Simulation summary

At the MACE-MPA-0 (machine-learned potential) level, trigonal Bi2NiAu (P-3m1, No. 164) shows a bulk elastic modulus of 76 GPa. At the PBEsol level, trigonal Sn2GeTe3 (P-3m1, No. 164) (+2% (11-20) biaxial strain, out-of-plane dimension fixed) shows an average distance from each atom to its closest neighbor of 3.087 Å, a minimum first-shell distance around Ge of 3.012 Å and a distance from germanium to the furthest atom in its first coordination sphere of 3.042 Å. According to PBEsol, monoclinic Sn4S5Se3 (Cm, No. 8) (under uniaxial strain of -3.6% in the [010] direction, other dimensions fixed) has a strain energy Es of 9.288 meV per atom and a longitudinal stress in uniaxial tension (+) or compression (−) of -3.392 GPa. According to PBEsol, trigonal AlGaNAs (P3m1, No. 156) has a mean atomic volume of 16.0 Å³ per atom. According to PET-OMat-S (machine-learned potential), tetragonal PdPtFe6 (P4/mmm, No. 123) has an elastic modulus C44 of 69.83 GPa. At the PBEsol level, triclinic Zr3Se2S4 (P-1, No. 2) (+1% (001) biaxial strain, out-of-plane dimension fixed) (remark: doubtful) shows an average electron effective mass of 0.61 m0. At the SevenNet-0 (machine-learned potential) level, trigonal Cu2Co (P-3m1, No. 164) shows an E_f of 0.09 eV per atom. According to PBEsol, Sr2LuIn (Fm-3m) has a calculated electronic band gap of 0.00 eV. According to MACE-MPA-0 (machine-learned potential), monoclinic MoNbTiSi6 (P2, No. 3) (+2.25% isotropic strain within the (001) plane) has a strain energy Es of 21.10 meV per atom and a mean in-plane normal stress in the tension-positive convention of 10.12 GPa. According to PBE, trigonal TaSiC2 (P3m1, No. 156) (+2.25% (0001) biaxial strain, out-of-plane dimension fixed) has an average distance from each atom to its closest neighbor of 1.999 Å, a minimum first-shell distance around Ta of 2.052 Å and a distance from tantalum to the furthest atom in its first coordination sphere of 2.195 Å. According to PBEsol, Ba2OsInO6 (Fm-3m) (remark: not the ground state) has a mean atomic volume of 13.8 Å³ per atom. According to MACE-MPA-0 (machine-learned potential), monoclinic Sn2ZrSiO8 (C2/m, No. 12) has a lowest ω_opt(Γ) (< 0 if imaginary) of 72.15 1/cm. According to PET-OMAD-S+D3(BJ) (machine-learned potential), B2Al4AsPSb4 (P3m1) has a mean atomic volume of 22.0 Å³ per atom. Measurements on GeO2 (P42/mnm) find a volume of 9.26 Å³/atom (diffraction). At the PBEsol level, β-quartz germania (P6222, No. 180) shows a mean atomic volume of 16.4 Å³ per atom. Experimentally, unstrained Sb2Te3 (R-3m) has a volume of 31.97 Å³/atom (302 K, diffraction). According to r2SCAN+rVV10, rhombohedral Sb2Te3 (antimony(III) telluride) (R-3m, No. 166) (+1.5% isotropic strain within the (0001) plane) has a mean atomic volume of 33.3 Å³ per atom. At the PBEsol level, MgCdTe2 (P-4m2) (-2.4% uniaxial strain along [001], other dimensions held) (remark: doubtful: the differences between the cells may be largely numerical noise or rounding; without LO-TO splitting) shows an ω_max(Γ) of 266 1/cm. At the PBEsol level, orthorhombic Ni3Co2Si10 (Immm, No. 71) (+2.4% uniaxial deformation along [010]) shows a distance from silicon to the furthest atom in its first coordination sphere of 2.787 Å and a strain averaged over the two transverse directions of -0.849 %. According to PET-OMat-S (machine-learned potential), trigonal PbSiC2 (P3m1, No. 156) (-1% isotropic strain within the (10-10) plane) has a strain energy Es of 2.961 meV per atom and a mean in-plane normal stress in the tension-positive convention of -3.369 GPa. According to r2SCAN, cubic Ir4C (Pm-3m, No. 221) has a density of states at the Fermi level of 1.177 states/eV per atom. Experimentally, GaInP2 (alloy, F-43m) has an electron mass of 0.092 m_e (film, optically detected cyclotron resonance). At the PBEsol level, monoclinic GaInP2 (Cm, No. 8) (external pressure of 0.5 GPa) shows an average electron effective mass of 0.09 m0. According to PET-OMAD-S (machine-learned potential), cubic WBaO3 (Pm-3m, No. 221) has a lowest ω_opt(Γ) (< 0 if imaginary) of 119.2 1/cm. According to r2SCAN+D3(BJ)-ATM, hexagonal AlBNAs (P-6m2, No. 187) (lattice parameters set to AlBNP values) has a calculated Eg^dir of 0.512 eV. According to r2SCAN, tetragonal HfGeO4 (hafnium germanate) (P-4m2, No. 115) (external pressure of 4 GPa) has a calculated Eg^dir of 1.553 eV. At the WC level, cubic Au3Mg (Pm-3m, No. 221) (remark: doubtful) shows a ⟨vF⟩ of 10.37 10⁵ m/s.